First-principles data

Within PBEsol, PdK$_{2}$Te$_{2}$ (space group Immm) is found to have a bulk modulus of 24 GPa.
Experiment gives Sn3N4 (Fd-3m) a bulk modulus of 158 GPa (powder, high-pressure X-ray diffraction in argon). β-tritin tetranitride was studied in MACE-MPA-0 (machine-learned potential), where its bulk modulus equals 128 GPa.
Ga2TeS (space group P2/m) was studied in PET-MAD-S 1.6+D3(BJ) (machine-learned potential), where its bulk modulus equals 31 GPa.
Within PET-OMat-S (machine-learned potential), Al$_{2}$Ga$_{4}$PSb$_{4}$As (space group P1) is found to have a bulk modulus of 51 GPa.
Fe6CoNi5Pt2 (space group Amm2) was studied in EAM (force field), where its bulk modulus equals 173 GPa.
Within r2SCAN, Ga$_{2}$MgAg$_{2}$Y$_{2}$ (space group C2/m) is found to have a bulk modulus of 72 GPa.
AgAlTe2 (space group Pmn21) was studied in SevenNet-0 (machine-learned potential), where its bulk modulus equals 38 GPa.
Within PBEsol, PtFeHf$_{2}$Sb$_{2}$ (space group I$\bar{4}$2d) is found to have a bulk modulus of 154 GPa.
Cu$_{2}$AgNi (space group R$\bar{3}$m) was studied in EAM (force field), where its bulk modulus equals 115 GPa.
Measurements on WS2 (P63/mmc) find a bulk modulus of 61 GPa. 3R-tungsten(IV) sulfide was studied in rev-vdW-DF2, where its bulk modulus equals 59 GPa.
Within HSE06, NiNbTaSi$_{2}$ (space group Cm) is found to have a bulk modulus of 227 GPa.
Al$_{2}$MoTi (space group Imm2) was studied in PBEsol, where its bulk modulus equals 147 GPa.
Within PET-OMat-S (machine-learned potential), Al$_{4}$PtNi$_{7}$ (space group Pm) is found to have a bulk modulus of 176 GPa.
NbLaSi$_{3}$ (space group P6$_{3}$/mmc) was studied in PET-MAD-S 1.6 (machine-learned potential), where its bulk modulus equals 107 GPa.
Ag$_{4}$AuPd (space group C2/m) was studied in PBEsol, where its bulk modulus equals 140 GPa.
Mo$_{3}$Nb (space group Immm) was studied in PET-OMAD-S (machine-learned potential), where its bulk modulus equals 234 GPa.
Within PET-OMAD-S (machine-learned potential), Al$_{2}$RuNb (space group P4/mmm) is found to have a bulk modulus of 165 GPa.
HgCu$_{2}$GeS$_{2}$Te$_{2}$ (space group Fmm2) was studied in MACE-MPA-0 (machine-learned potential), where its bulk modulus equals 47 GPa.
HgCd$_{5}$Se$_{6}$ (space group P31m) was studied in PET-OMAD-S+D3(BJ) (machine-learned potential), where its bulk modulus equals 56 GPa.
Al$_{6}$RhCo$_{2}$Ru$_{3}$ (space group Cmmm) was studied in PET-OMat-S (machine-learned potential), where its bulk modulus equals 184 GPa.
Within SevenNet-0 (machine-learned potential), RhLa$_{2}$CaS$_{4}$O$_{2}$ (space group P$\bar{1}$) is found to have a bulk modulus of 63 GPa.
Within PET-OMat-S (machine-learned potential), InAu$_{3}$Sc$_{2}$ (space group P$\bar{3}$m1) is found to have a bulk modulus of 94 GPa.
double perovskite Ba2ScTaO6 (space group Fm-3m) was studied in PBEsol, where its bulk modulus equals 163 GPa.
Within rVV10, Sb$_{2}$Te$_{5}$ (space group C2/m) is found to have a bulk modulus of 16 GPa.
Within r2SCAN, CoZn$_{3}$Te$_{4}$O$_{12}$ (space group P$\bar{1}$) is found to have a bulk modulus of 88 GPa.
Within MACE-MPA-0 (machine-learned potential), Mo2Ni (space group I4/mcm) is found to have a bulk modulus of 249 GPa.
Within EAM (force field), Ta3Ni2 (space group I4/mmm) is found to have a bulk modulus of 138 GPa.
Within MACE-MPA-0 (machine-learned potential), InAl$_{3}$Zr$_{8}$ (space group Imm2) is found to have a bulk modulus of 106 GPa.
Fe5CoPd2Pt2 (space group Pmm2) was studied in EAM (force field), where its bulk modulus equals 176 GPa.
Within r2SCAN, NbAl (space group P4/nmm) is found to have a bulk modulus of 133 GPa.
Within PBEsol, Hg$_{2}$Cd$_{2}$SeTe$_{3}$ (space group Pm) is found to have a bulk modulus of 43 GPa.
HfZr5VSb2 (space group Amm2) was studied in PBEsol, where its bulk modulus equals 117 GPa.